{"formula": "rhombohedral TiTaC₂", "sg": "R-3m, No. 166", "case": "at the lattice parameters of WTiC₂", "xc": "DFT (PBE)", "mean density of states in a window of roughly ±0.2 eV centred on EF [states/eV per atom]": 0.291, "Fermi-surface average of vF [10⁵ m/s]": 6.868}
{"formula": "monoclinic WHfN", "sg": "Cm, No. 8", "xc": "r2SCAN meta-GGA", "mean density of states in a window of roughly ±0.2 eV centred on EF [states/eV per atom]": 0.293}
{"formula": "GaBAsSb", "sg": "P3m1", "xc": "DFT (PBE)", "mean density of states in a window of roughly ±0.2 eV centred on EF [states/eV per atom]": 0.397, "Fermi-surface average of vF [10⁵ m/s]": 8.453, "elastic modulus C11 [GPa]": 121.5, "elastic modulus C12 [GPa]": 52.53, "elastic modulus C13 [GPa]": 32.15, "elastic modulus C33 [GPa]": 88.65}
{"formula": "tetragonal ordered Nb₀.₅Ta₀.₅C", "sg": "P4/mmm, No. 123", "case": "at the lattice parameters of HfTaC₂", "xc": "r2SCAN meta-GGA", "mean density of states in a window of roughly ±0.2 eV centred on EF [states/eV per atom]": 0.341, "Fermi-surface average of vF [10⁵ m/s]": 8.597}
{"formula": "monoclinic TiWCN", "sg": "P2/m, No. 10", "xc": "DFT (PBEsol)", "mean density of states in a window of roughly ±0.2 eV centred on EF [states/eV per atom]": 0.504}
{"formula": "tetragonal Tl₂CaSi₂", "sg": "P4mm, No. 99", "case": "biaxially strained by -0.5% in the (110) plane", "xc": "DFT (PBE)", "remark": "doubtful", "mean density of states in a window of roughly ±0.2 eV centred on EF [states/eV per atom]": 0.274}
{"formula": "rhombohedral Hf₂CN", "sg": "R-3m, No. 166", "case": "biaxially strained by -1% in the (0001) plane", "xc": "LAK", "mean density of states in a window of roughly ±0.2 eV centred on EF [states/eV per atom]": 0.201, "Fermi-surface average of vF [10⁵ m/s]": 9.793}
{"formula": "cubic hafnium mononitride", "sg": "Fm-3m, No. 225", "case": "at the lattice parameters of TiN", "xc": "PBE+SOC", "mean density of states in a window of roughly ±0.2 eV centred on EF [states/eV per atom]": 0.251, "Fermi-surface average of vF [10⁵ m/s]": 12.31}
{"formula": "In", "sg": "Im-3m", "xc": "DFT (PBEsol)", "mean density of states in a window of roughly ±0.2 eV centred on EF [states/eV per atom]": 0.488, "Fermi-surface average of vF [10⁵ m/s]": 13.73}
{"formula": "tetragonal ZnGeSi₂N₄", "sg": "I-4, No. 82", "case": "under 8 GPa pressure", "xc": "r2SCAN meta-GGA", "mean density of states in a window of roughly ±0.2 eV centred on EF [states/eV per atom]": 0.067}
{"formula": "B2 nickel monoaluminide", "xc": "DFT (PBEsol)", "mean density of states in a window of roughly ±0.2 eV centred on EF [states/eV per atom]": 0.410, "isotropic shear modulus μ (Hill approximation) [GPa]": 79.47, "Young's modulus (Voigt–Reuss–Hill average) [GPa]": 206.9, "elastic modulus C11 [GPa]": 225.1, "elastic modulus C12 [GPa]": 148.2, "elastic modulus C44 [GPa]": 128.6, "experimental value": "shear modulus = 71.5 GPa (B2, 298 K), Young's modulus = 206 GPa (B2), C11 = 204.6 GPa (single crystal), C12 = 135.4 GPa (single crystal), C44 = 112.1 GPa (single crystal)"}
{"formula": "Ni6GaSi", "sg": "P4/mmm", "case": "+1% uniaxial strain along [110]", "xc": "r2SCAN meta-GGA", "mean density of states in a window of roughly ±0.2 eV centred on EF [states/eV per atom]": 0.894}
{"formula": "tetragonal CoMnLa₂Si₂", "sg": "P-4m2, No. 115", "case": "biaxially strained by +2% in the (001) plane", "xc": "PW91", "mean density of states in a window of roughly ±0.2 eV centred on EF [states/eV per atom]": 0.898, "spin polarization P close to the Fermi level [%]": -28.71, "maximum spin magnetic moment on a single atom [μB]": 1.048}
{"formula": "hexagonal Al₃Cu₃Pt₂", "sg": "P-6m2, No. 187", "xc": "DFT (PBEsol)", "mean density of states in a window of roughly ±0.2 eV centred on EF [states/eV per atom]": 0.448}
{"formula": "cubic WHfEuKO₆", "sg": "F-43m, No. 216", "case": "under 4.5 GPa pressure", "xc": "DFT (PBEsol)", "remark": "doubtful", "mean density of states in a window of roughly ±0.2 eV centred on EF [states/eV per atom]": 0.292, "spin polarization P close to the Fermi level [%]": 30.02}
{"formula": "Hf3Zr2B4N", "sg": "R3m", "xc": "DFT (PBEsol)", "mean density of states in a window of roughly ±0.2 eV centred on EF [states/eV per atom]": 0.363}
{"formula": "rock salt indium(II) telluride", "xc": "PBE+D3(BJ)", "mean density of states in a window of roughly ±0.2 eV centred on EF [states/eV per atom]": 0.465, "Fermi-surface average of vF [10⁵ m/s]": 9.936}
{"formula": "rhombohedral Ni₄PtFe₃", "sg": "R-3m, No. 166", "xc": "DFT (PBE)", "mean density of states in a window of roughly ±0.2 eV centred on EF [states/eV per atom]": 0.997, "spin polarization P close to the Fermi level [%]": -66.01, "maximum spin magnetic moment on a single atom [μB]": 2.620}
{"formula": "tetragonal ReWO₆", "sg": "P4/mmm, No. 123", "case": "under 10 GPa pressure", "xc": "vdW-DF-cx", "mean density of states in a window of roughly ±0.2 eV centred on EF [states/eV per atom]": 0.150}
{"formula": "Mo2NbN3", "sg": "P-6", "case": "-1.5% uniaxial strain along [0001]", "xc": "r2SCAN meta-GGA", "mean density of states in a window of roughly ±0.2 eV centred on EF [states/eV per atom]": 0.760, "strain-induced change in total energy [meV atom⁻¹]": 3.538, "uniaxial tensile stress (negative in compression) [GPa]": -6.879}
{"formula": "fcc ruthenium metal", "xc": "DFT (PBE)", "mean density of states in a window of roughly ±0.2 eV centred on EF [states/eV per atom]": 1.107, "Fermi-surface average of vF [10⁵ m/s]": 6.668, "isotropic shear modulus μ (Hill approximation) [GPa]": 190.3, "Young's modulus (Voigt–Reuss–Hill average) [GPa]": 473.7, "elastic modulus C11 [GPa]": 477.6, "elastic modulus C12 [GPa]": 224.8, "experimental value": "Ru (P63/mmc): shear modulus = 172.6 GPa, Young's modulus = 422 GPa (annealed)"}
{"formula": "PdReS2Se2", "sg": "P3m1", "xc": "RPBE", "mean density of states in a window of roughly ±0.2 eV centred on EF [states/eV per atom]": 0.537, "spin polarization P close to the Fermi level [%]": 76.20, "maximum spin magnetic moment on a single atom [μB]": 0.733}
{"formula": "monoclinic MoNbTiSi₆", "sg": "P2, No. 3", "case": "biaxially strained by +1.5% in the (001) plane", "xc": "LAK", "mean density of states in a window of roughly ±0.2 eV centred on EF [states/eV per atom]": 0.291}
{"formula": "tetragonal SnCdCu₂O₄", "sg": "I4mm, No. 107", "case": "under 15 GPa pressure", "xc": "r2SCAN+D3(BJ)", "mean density of states in a window of roughly ±0.2 eV centred on EF [states/eV per atom]": 0.376}
{"formula": "hexagonal VZrN₂", "sg": "P-6m2, No. 187", "xc": "MS2", "mean density of states in a window of roughly ±0.2 eV centred on EF [states/eV per atom]": 0.502, "Fermi-surface average of vF [10⁵ m/s]": 3.010}
{"formula": "rhombohedral calcium subnitride", "sg": "R-3m, No. 166", "xc": "r2SCAN+rVV10", "mean density of states in a window of roughly ±0.2 eV centred on EF [states/eV per atom]": 0.267, "Fermi-surface average of vF [10⁵ m/s]": 5.170}
{"formula": "Li3In2", "sg": "R-3m", "xc": "r2SCAN meta-GGA", "mean density of states in a window of roughly ±0.2 eV centred on EF [states/eV per atom]": 0.199}
{"formula": "rock-salt CdTe", "sg": "Fm-3m", "xc": "DFT (PBEsol)", "mean density of states in a window of roughly ±0.2 eV centred on EF [states/eV per atom]": 0.446, "Fermi-surface average of vF [10⁵ m/s]": 5.669, "isotropic shear modulus μ (Hill approximation) [GPa]": 20.85, "Young's modulus (Voigt–Reuss–Hill average) [GPa]": 55.69, "elastic modulus C11 [GPa]": 100.4, "elastic modulus C12 [GPa]": 34.39, "experimental value": "CdTe (F-43m): shear modulus = 13.9 GPa (polycrystal); CdTe (cubic, F-43m): Young's modulus = 36.52 GPa"}
{"formula": "rhombohedral Zr₆CN₃", "sg": "R3, No. 146", "case": "biaxially strained by -4.5% in the (0001) plane", "xc": "PW91", "mean density of states in a window of roughly ±0.2 eV centred on EF [states/eV per atom]": 0.638}
{"formula": "orthorhombic SnGaAg₂Cu₄", "sg": "Amm2, No. 38", "case": "biaxially strained by +2% in the (010) plane", "xc": "r2SCAN+rVV10", "mean density of states in a window of roughly ±0.2 eV centred on EF [states/eV per atom]": 0.262}
{"formula": "inverse perovskite AlSc₃C", "case": "at the lattice parameters of Sc₃GaC", "xc": "r2SCAN meta-GGA", "remark": "doubtful", "mean density of states in a window of roughly ±0.2 eV centred on EF [states/eV per atom]": 0.130}
{"formula": "tetragonal GaH₂F", "sg": "P4/mmm, No. 123", "xc": "DFT (PBEsol)", "mean density of states in a window of roughly ±0.2 eV centred on EF [states/eV per atom]": 0.064}